compound  symmetry  case  method  remark  volume [Å³/atom]  experiment
As₃Mo₂P₅W₂  Cm  at 1.5 gigapascals  DFT-PBEsol  -  15.2  -
GePdTi  Pnma  uniaxially strained by -0.5% along [001]  MACE-MPA-0 (machine-learned potential)  -  15.7  unstrained GePdTi (P-62m): volume = 15.52 Å³/atom (293 K, diffraction)
Ca₃Al₂O₆ (tricalcium aluminate)  I4/mmm  -  rigid-ion Morse (force field)  -  11.5  Ca3Al2O6 (Pm-3m): volume = 13.43 Å³/atom (diffraction)
Cr₆GaP  Pm3̄  -  DFT-PBEsol  -  11.2  -
AlHf₂O  P6₃/mmc  -  MACE-MPA-0 (machine-learned potential)  -  15.6  -
Br₂C₁₈F₁₀N₂S₂  P2₁/c  -  r2SCAN+D3(BJ)-ATM  -  14.1  volume = 14.10 Å³/atom (110 K, diffraction)
Mn5CoSn6  Immm  -  DFT-HSE06  doubtful  21.7  -
BaRu2SiP  I4mm  -  PET-OMat-S (machine-learned potential)  -  20.6  -
C₁₀H₈BrAs₃O₂  P2₁/m  -  rVV10  -  13.0  -
Co₅Cu₂Ni₃  Amm2  -  SevenNet-l3i5 (machine-learned potential)  -  11.0  -
Co2PbF10  C2  -  PBE+U  -  14.9  -
PuCl₃ (plutonium trichloride)  P6₃/mmc  -  DFT-PBEsol  -  22.0  PuCl3 (P63/m): volume = 24.99 Å³/atom (diffraction)
Fe3As  P63/mmc  spins parallel  WC  -  12.2  -
Mo₂Nb₃Ti₂  R3̄m  -  PET-OMAD-S (machine-learned potential)  -  16.4  -
C15 HfW₂  -  -  PET-MAD-S 1.6 (machine-learned potential)  -  18.3  volume = 18.08 Å³/atom (diffraction)
FeO₆RuSr₂  C2/m  -  DFT-PBEsol  doubtful  11.5  -